DFT results

compound  space group  lab value  method  volume [Å³/atom]
Rh12Ir3Cu  P4/mmm  -  r2SCAN meta-GGA  13.7
Cu3 Ni2 Sc3  P-62m, no. 189  -  r2SCAN meta-GGA  15.5
magnesium antimonide  R-3c, no. 167  Mg3Sb2 (P-3m1): volume 26.18 Å³/atom (diffraction)  r²SCAN+rVV10  27.2
F12 K3 Zn4  Im-3m, no. 229  -  r2SCAN meta-GGA  13.3
Br6 K2 Pb1  P21/c, no. 14  -  r²SCAN+rVV10  32.9
C10H18N4O6  P-1  -  r²SCAN+rVV10  8.2
CaAuSb  P63mc  CaAuSb (P63/mmc): volume 23.85 Å³/atom (diffraction)  r2SCAN meta-GGA  25.1
C14H8S2  P21/c, no. 14  volume 11.53 Å³/atom (293 K, diffraction)  r²SCAN+rVV10  10.7
Al1 Au3 Ba4  Pmm2, no. 25  -  r2SCAN meta-GGA  34.9
Cs2 Np1 Se6 Y2  C2/m, no. 12  -  r²SCAN+rVV10  34.5
Cs3 I4 N1 O3 Zn1  Pnma, no. 62  volume 34.93 Å³/atom (diffraction)  r²SCAN+rVV10  33.6
Ir2 Ni1  P-3m1, no. 164  -  r2SCAN meta-GGA  13.2
Al2 Ga1 I8 Rb1  P-3, no. 147  -  r²SCAN+rVV10  41.6
Au2 La3 Pd7  R-3m, no. 166  -  r2SCAN meta-GGA  19.7
B10 Cd1 La2 O19  C2, no. 5  -  r2SCAN meta-GGA  10.3
Ag5 F6  C2/m, no. 12  -  r2SCAN meta-GGA  15.1